At the DFT-r2SCAN level, alpha-cristobalite germanium dioxide shows a density of 3.94 g/cm³, an energy above competing phases of 72 meV/atom and a cohesive energy of 4.93 eV/atom. Experiment gives GeO2 (phase not stated) a density of 4.28 g/cm³ and a cohesive energy of 340.9 kcal/mol (atomization energy per formula unit).
According to DFT-r2SCAN, WMoO6 (P1, no. 1) has a volume of 13 Å³ per atom.
At the r2SCAN+U level, LiVO2 (C2/m, no. 12) shows a largest atomic moment of 1.48 μB, a magnetisation of 0.00 T and a lead of parallel spins over the best other order of -57 meV per magnetic atom.
According to DFT-r2SCAN, LaOsO4 (Cmc21) has a largest atomic moment of 1.12 μB, a magnetisation of 0.00 T and a lead of parallel spins over the best other order of -208 meV per magnetic atom.
According to DFT-PBE, Li2IrIn (F-43m, no. 216) has a volume of 16 Å³ per atom. In experiments on Li2IrIn (Fm-3m), the volume is 17.01 Å³/atom (diffraction).
At the DFT-HSE06 level, Cu2MgAl2Te5 (Cm, no. 8) shows a calculated least direct gap of 1.92 eV.
At the DFT-r2SCAN level, silver aluminum sulfide (P3m1, no. 156) shows a formation energy of -0.8 eV per atom.
According to DFT-r2SCAN, NaLaCr2O8 (I-4, no. 82) has a shear modulus of 30 GPa and a Young's modulus of 79 GPa.
According to DFT-r2SCAN, Ti3SiC (Pm-3m, no. 221) has a volume of 14 Å³ per atom.
According to DFT-r2SCAN, potassium tetrachloroplatinate (P4/mmm, no. 123) has a density of 3.38 g/cm³, an energy above competing phases of -6 meV/atom and a cohesive energy of 3.38 eV/atom. As measured, it has a density of 3.38 g/cm³ (tetragonal, 298 K).
At the DFT-r2SCAN level, KFeIrF7 (Imma, no. 74) shows a spin polarisation of a current along its best direction of 0.0 %, a largest altermagnetic splitting of 0.00 eV, a mean altermagnetic splitting of 0.000 eV and a lead of the best altermagnetic order over the best other of 0.0 meV per magnetic atom.
According to DFT-r2SCAN, rhodium diarsenide (Pa-3, no. 205) has a density of 7.95 g/cm³, an energy above competing phases of 158 meV/atom, a cohesive energy of 4.14 eV/atom and a states at Fermi level of 0.82 per eV per atom. Experimentally, RhAs2 (CoSb2 type, P21/c) has a density of 8.09 g/cm³ (pycnometry).
At the r2SCAN+rVV10 level, Ag2Au4S3 (P-3m1) shows a density of 8.24 g/cm³, an energy above competing phases of 73 meV/atom and a cohesive energy of 3.45 eV/atom.
At the DFT-HSE06 level, LuCuP2Se6 (P31c) shows a calculated least direct gap of 2.57 eV.
At the DFT-r2SCAN level, Os2FeSi (Fm-3m, no. 225) shows a largest atomic moment of 3.19 μB, a magnetisation of 0.91 T, a size of the spin polarisation at Fermi level of 81 % and a lead of parallel spins over the best other order of 19 meV per magnetic atom.
According to rev-vdW-DF2, AsNS2F6 (C2/m, no. 12) has a net magnetic moment of 0.0 μB per atom.
According to DFT-PBE, manganese molybdate (Cmcm, no. 63) has a density of 4.15 g/cm³ and a cohesive energy of 5.63 eV/atom. As measured, MnMoO4 (α, C2/m) has a density of 4.02 g/cm³.
According to DFT-HSE06, K2LiInSb2 (Ibam) has a calculated band gap of 1.0 eV.
According to DFT-PBE, hexagonal ReB2 (P63/mmc) has a shear modulus of 273.4 GPa and a Young's modulus of 647 GPa. In experiments on it, the shear modulus is 276 GPa (polycrystal, 300 K, resonant ultrasound spectroscopy) and the Young's modulus is 712 GPa.
At the DFT-PBE level, CrSeCl (F-43m) shows a largest atomic moment of 2.87 μB, a magnetisation of 0.00 T and a lead of parallel spins over the best other order of -10 meV per magnetic atom.
According to DFT-r2SCAN, Li2ZnGeO4 (Pc) has a density of 4.16 g/cm³, an energy above competing phases of -35 meV/atom and a cohesive energy of 4.53 eV/atom.
According to r2SCAN+rVV10, AcAsTe (Pnma, no. 62) has a formation energy of -1.5 eV per atom.
According to DFT-r2SCAN, UFeB4 (Pbam, no. 55) (remark: the magnetic order is undecided) has a net magnetic moment of 0.5 μB per atom.
At the r2SCAN+U level, Mn3MoO6 (R3, no. 146) shows a lesser of the donor's d share of the valence edge and the acceptor's d share of the conduction edge of 50 %.
According to DFT-HSE06, Rb2NiC2 (P-3m1, no. 164) has a calculated least direct gap of 1.30 eV.
According to DFT-r2SCAN, La2LuAl3 (P63/mmc, no. 194) has a density of 5.83 g/cm³, an energy above competing phases of 22 meV/atom, a cohesive energy of 4.26 eV/atom and a states at Fermi level of 0.50 per eV per atom.
According to PBEsol+DMFT at 600 K with a fixed double counting, LiFeAs (P-62m) (double counting: fixed, kelvin: 600) has a magnetic ions' share of the states at the poorer edge of the gap by DMFT, taken as 0 if there is no gap or a wide band sets it of 0.0 %.
At the DFT-PBE level, NdMg7 (Fm-3m, no. 225) (remark: 4f moments left out) shows a largest atomic moment of 0.47 μB, a magnetisation of 0.11 T, a size of the spin polarisation at Fermi level of 21 % and a lead of parallel spins over the best other order of 88 meV per magnetic atom.
According to r2SCAN+rVV10, K2CuNbSe4 (Fddd) has a density of 4.03 g/cm³, an energy above competing phases of 8 meV/atom and a cohesive energy of 4.02 eV/atom.
At the DFT-r2SCAN level, Mn5Fe4Si3 (P-3m1, no. 164) shows a formation energy of -0.2 eV per atom.
At the DFT-r2SCAN level, LiPrS2 (I41/amd, no. 141) shows a density of 3.80 g/cm³ and an energy above competing phases of 37 meV/atom.
According to DFT (LDA), CoNiBe2 (Fm-3m) has a formation energy of -0.5 eV per atom.